Simulation summary

NaGeNbO5 in P21/c by r²SCAN+rVV10 (remark: without LO-TO splitting) → ω_max(Γ) 947 cm-1
lithium fluoride in No. 194 by DFT (r2SCAN) (remark: without LO-TO splitting) → ω_max(Γ) 452 cm-1 [experimental value: LiF (Fm-3m): highest zone-centre phonon 305.2 cm⁻¹]
KAgCl2 in R-3m by DFT (r2SCAN) (remark: without LO-TO splitting) → ω_max(Γ) 180 cm-1
cesium trifluorostannate in No. 161 by DFT (r2SCAN) (remark: without LO-TO splitting) → ω_max(Γ) 479 cm-1
Rb2PtP2 in Cmcm by r²SCAN+rVV10 (remark: without LO-TO splitting) → ω_max(Γ) 505 cm-1
F6PbRa2 in No. 139 by r²SCAN+rVV10 (remark: without LO-TO splitting) → ω_max(Γ) 328 cm-1
BaZn2O3 in Cmc21 by DFT (r2SCAN) (remark: without LO-TO splitting) → ω_max(Γ) 580 cm-1
BeO2Pb in No. 20 by DFT (r2SCAN) (remark: without LO-TO splitting) → ω_max(Γ) 923 cm-1
BaF5Sb in No. 57 by DFT (r2SCAN) (remark: without LO-TO splitting) → ω_max(Γ) 528 cm-1
NaLi5As2 in P4/mmm by DFT (r2SCAN) (remark: without LO-TO splitting) → ω_max(Γ) 430 cm-1
In6MoO12 in R-3 by DFT (r2SCAN) (remark: without LO-TO splitting) → ω_max(Γ) 782 cm-1
AsNiSc in No. 216 by DFT (PBEsol) (remark: without LO-TO splitting) → ω_max(Γ) 271 cm-1
Hg2PdF4 in Immm by r²SCAN+rVV10 (remark: without LO-TO splitting) → ω_max(Γ) 496 cm-1
bismuth platinate pyrochlore by DFT (PBEsol) (remark: without LO-TO splitting) → ω_max(Γ) 633 cm-1
Sc2Se4Zn in No. 62 by DFT (r2SCAN) (remark: without LO-TO splitting) → ω_max(Γ) 306 cm-1
BiGaO3 in No. 161 by hybrid DFT (HSE06) (remark: without LO-TO splitting) → ω_max(Γ) 703 cm-1